Simulation summary

According to r2SCAN+rVV10, BiGaTe2 (space group R-3m, #166) has a shear modulus of 31.7 GPa, an elastic modulus of 74.8 GPa, a Poisson coefficient of 0.18, a density of 7.32 g/cm^3, an incompressibility K of 38.9 GPa and a universal anisotropy factor AU of 1.8. At the r2SCAN level, YPt (space group Cmcm, #63) shows a shear modulus of 34.3 GPa, an elastic modulus of 93.2 GPa, a Poisson coefficient of 0.36, a density of 10.7 g/cm^3, an incompressibility K of 108 GPa and a universal anisotropy factor AU of 0.68. At the r2SCAN level, NiAs-type CrSe (space group P6_3/mmc, #194) shows a shear modulus of 22.4 GPa, an elastic modulus of 61.9 GPa, a Poisson coefficient of 0.38, a density of 5.65 g/cm^3, an incompressibility K of 84.7 GPa and a universal anisotropy factor AU of 0.79. Measurements on CrSe (P63/mmc) find a density of 6.1 g/cm³ (hexagonal, 298 K). At the r2SCAN level, LaNi2Ir (space group R-3m, #166) shows a shear modulus of 37.9 GPa, an elastic modulus of 103 GPa, a Poisson coefficient of 0.36, a density of 10.2 g/cm^3, an incompressibility K of 120 GPa and a universal anisotropy factor AU of 8.5. At the r2SCAN level, KTmS2 (space group R-3m) shows a shear modulus of 32.9 GPa, an elastic modulus of 80.9 GPa, a Poisson coefficient of 0.23, a density of 4.52 g/cm^3, an incompressibility K of 49.6 GPa and a universal anisotropy factor AU of 0.46. According to r2SCAN, LaFeRhGe2 (space group I-4m2, #119) has a shear modulus of 42.4 GPa, an elastic modulus of 113 GPa, a Poisson coefficient of 0.33, a density of 7.91 g/cm^3, an incompressibility K of 111 GPa and a universal anisotropy factor AU of 0.61. At the r2SCAN+rVV10 level, C20H12Cl4N2O2 (space group P-1, #2) shows a shear modulus of 7.8 GPa, an elastic modulus of 19.7 GPa, a Poisson coefficient of 0.27, a density of 1.66 g/cm^3, an incompressibility K of 12.3 GPa and a universal anisotropy factor AU of 4.4. At the r2SCAN level, BaGeMoO6 (space group P312, #149) shows a shear modulus of 38.2 GPa, an elastic modulus of 102 GPa, a Poisson coefficient of 0.33, a density of 5.12 g/cm^3, an incompressibility K of 92.6 GPa and a universal anisotropy factor AU of 2.2. At the r2SCAN+rVV10 level, wurtzite CdS (space group P6_3mc, #186) shows a shear modulus of 15.8 GPa, an elastic modulus of 43.8 GPa, a Poisson coefficient of 0.38, a density of 4.79 g/cm^3, an incompressibility K of 62.9 GPa and a universal anisotropy factor AU of 0.18. Measurements on CdS (P63mc) find a shear modulus of 15 GPa (hexagonal, polycrystal, 293 K), a Young's modulus of 42 GPa (hexagonal, 293 K, polycrystal average from single-crystal data), a Poisson's ratio of 0.364 (isotropic average of measured elastic constants), a density of 4.82 g/cm³ (hexagonal, 298 K) and a bulk modulus of 62 GPa. At the r2SCAN level, Mg6SiO8 (space group Fm-3m, #225) shows a shear modulus of 121 GPa, an elastic modulus of 289 GPa, a Poisson coefficient of 0.20, a density of 3.50 g/cm^3, an incompressibility K of 159 GPa and a universal anisotropy factor AU of 0.11. According to r2SCAN+U, CaFe2(P2O7)2 (space group P-1, #2) has a shear modulus of 47.3 GPa, an elastic modulus of 118 GPa, a Poisson coefficient of 0.25, a density of 3.29 g/cm^3, an incompressibility K of 70.4 GPa and a universal anisotropy factor AU of 1.3. At the r2SCAN+rVV10 level, C6H9IS3 (space group P-1) shows a shear modulus of 4.0 GPa, an elastic modulus of 10.7 GPa, a Poisson coefficient of 0.33, a density of 1.98 g/cm^3, an incompressibility K of 10.1 GPa and a universal anisotropy factor AU of 4.7. At the r2SCAN+rVV10 level, C11H8FeN4O7 (space group P-1, #2) shows a shear modulus of 7.3 GPa, an elastic modulus of 19.8 GPa, a Poisson coefficient of 0.35, a density of 1.74 g/cm^3, an incompressibility K of 16.3 GPa and a universal anisotropy factor AU of 6.8. At the r2SCAN level, Sr2ScZn3Sn4 (space group P-4m2, #115) shows a shear modulus of 25.9 GPa, an elastic modulus of 66.7 GPa, a Poisson coefficient of 0.29, a density of 5.79 g/cm^3, an incompressibility K of 51.7 GPa and a universal anisotropy factor AU of 0.31. According to r2SCAN, HfSiS (space group P4/nmm) has a shear modulus of 99.0 GPa, an elastic modulus of 240 GPa, a Poisson coefficient of 0.21, a density of 7.94 g/cm^3, an incompressibility K of 139 GPa and a universal anisotropy factor AU of 0.21. According to r2SCAN, Sc6As5Se (space group C2/m, #12) has a shear modulus of 63.6 GPa, an elastic modulus of 155 GPa, a Poisson coefficient of 0.22, a density of 4.89 g/cm^3, an incompressibility K of 91.8 GPa and a universal anisotropy factor AU of 0.32. According to r2SCAN, MnGa2Al6 (space group P-62m, #189) has a shear modulus of 33.7 GPa, an elastic modulus of 89.5 GPa, a Poisson coefficient of 0.33, a density of 4.21 g/cm^3, an incompressibility K of 85.9 GPa and a universal anisotropy factor AU of 0.08. According to r2SCAN, Nb3Ir4Zn (space group P4/mmm, #123) has a shear modulus of 98.8 GPa, an elastic modulus of 263 GPa, a Poisson coefficient of 0.33, a density of 15.1 g/cm^3, an incompressibility K of 257 GPa and a universal anisotropy factor AU of 0.34. At the r2SCAN level, Ti3Mn3Ge2Si (space group P-62m, #189) shows a shear modulus of 83.5 GPa, an elastic modulus of 203 GPa, a Poisson coefficient of 0.22, a density of 5.99 g/cm^3, an incompressibility K of 120 GPa and a universal anisotropy factor AU of 0.31. At the r2SCAN+rVV10 level, Ba2Sc2Ge2O (space group I4/mmm) shows a shear modulus of 34.7 GPa, an elastic modulus of 82.9 GPa, a Poisson coefficient of 0.20, a density of 5.10 g/cm^3, an incompressibility K of 41.0 GPa and a universal anisotropy factor AU of 1.7. At the r2SCAN level, Sc8Ge3SbTe4 (space group R-3m) shows a shear modulus of 45.8 GPa, an elastic modulus of 113 GPa, a Poisson coefficient of 0.24, a density of 5.24 g/cm^3, an incompressibility K of 71.2 GPa and a universal anisotropy factor AU of 0.40. According to r2SCAN, La2Ni4GaGe3 (space group P-4m2, #115) has a shear modulus of 43.2 GPa, an elastic modulus of 116 GPa, a Poisson coefficient of 0.34, a density of 7.77 g/cm^3, an incompressibility K of 119 GPa and a universal anisotropy factor AU of 0.69. At the r2SCAN level, ordered Mg1.5Zn0.5Pd (space group P4/mmm, #123) shows a shear modulus of 35.0 GPa, an elastic modulus of 92.1 GPa, a Poisson coefficient of 0.32, a density of 6.00 g/cm^3, an incompressibility K of 83.1 GPa and a universal anisotropy factor AU of 3.3. According to r2SCAN, ScRh5Al4 (space group P4/mmm, #123) has a shear modulus of 91.5 GPa, an elastic modulus of 238 GPa, a Poisson coefficient of 0.30, a density of 8.00 g/cm^3, an incompressibility K of 198 GPa and a universal anisotropy factor AU of 0.29.